Calculated properties

GW (G0W0@PBE) predicts that Y3C2Br (P-3m1) (+1.5% biaxial strain in the (0001) plane) has a calculated min. direct gap of 0.419 eV.
In experiments on unstrained SiO2 (C2/c), the volume is 17.22 Å³/atom (diffraction). Tersoff (force field) predicts that SiO2 (C2/c) (-1.5% uniaxial strain along [010]) has a volume of 15.8 A^3/atom.
PET-OMat-S (machine-learned potential) predicts that FeO2SSr (No. 123) has a B0 of 84 GPa.
PBEsol predicts that Mg2Pb3S4Se (No. 44) (under biaxial strain of +3% in the (001) plane, other dimensions fixed) has a directionally averaged hole effective mass (harmonic mean) of 0.423 m_0, an energy relative to the unstrained structure of 16.51 meV per atom and a mean in-plane stress σ∥ (positive = tensile) of 3.627 GPa.
As measured, S2W (P63/mmc) has a band gap of 1.3 eV (single crystal, p-type). vdW-DF-cx predicts that S2W (No. 194) (+2% equibiaxial strain in (0001)) has a calculated bandgap of 0.83 eV.
HSE06 gives BaMoO8Sr2Ti (No. 160) a calculated bandgap of 4.21 eV.
SevenNet-0 (machine-learned potential) gives NiPdPt2Si4 (No. 6) an E_f of -0.60 eV atom⁻¹.
LDA predicts that SnTe2 (Fd-3m) (-3% biaxial strain in the (001) plane) has a ρ of 7.123 g cm⁻³, a mean nearest-neighbour distance of 2.931 Å, a shortest center-to-vertex distance in the Te coordination polyhedron of 2.931 Å, a maximum first-shell bond length around tellurium of 2.984 Å and a lattice strain Δd/d0 of the (001) planes of 4.423 %.
PBE predicts that PtSi4Ta2W (No. 6) (+1.5% axial strain along [010] at fixed cross-section) has a mean nearest-neighbour distance of 2.511 Å, a shortest center-to-vertex distance in the W coordination polyhedron of 2.485 Å and a maximum first-shell bond length around tungsten of 2.637 Å.
LDA predicts that rock-salt SnSe (Fm-3m) (remark: doubtful: it includes the strain energy of another functional's geometry) has a total-energy difference E − E_Pnma of -9.06 meV per atom.
PBEsol predicts that LaO7ScSi2 (No. 5) has a calculated bandgap of 4.70 eV.
PET-OMat-S (machine-learned potential) gives FeO6PtSr2 (No. 123) (remark: without LO-TO splitting) a highest-frequency Γ mode without LO–TO splitting of 628 cm⁻¹.
In experiments on unstrained BaO3Zr (cubic perovskite, Pm-3m), the highest zone-centre phonon is 516 cm⁻¹ (single crystal, infrared reflectivity with Kramers-Kronig analysis). revPBE gives cubic BaO3Zr (No. 221) (uniaxially strained by -2.4% along [111]) (remark: without LO-TO splitting) a highest-frequency Γ mode without LO–TO splitting of 483 cm⁻¹.
LDA predicts that ZnGeN2 (P3m1) (+2.4% uniaxial strain along [11-20], other dimensions held) has an energy relative to the unstrained structure of 5.478 meV per atom and an axial stress under uniaxial loading (tensile positive) of 6.283 GPa.
GFN1-xTB (tight binding) predicts that As2Ga3P (No. 8) (+2% axial strain along [010] at fixed cross-section) has an energy relative to the unstrained structure of 3.000 meV per atom and an axial stress under uniaxial loading (tensile positive) of 2.023 GPa.
PBEsol gives GeNi4O8Ti (No. 216) (under biaxial strain of +2.25% in the (111) plane, other dimensions fixed) a largest atomic spin magnetic moment of 1.528 Bohr magnetons and a mean in-plane stress σ∥ (positive = tensile) of 9.251 GPa.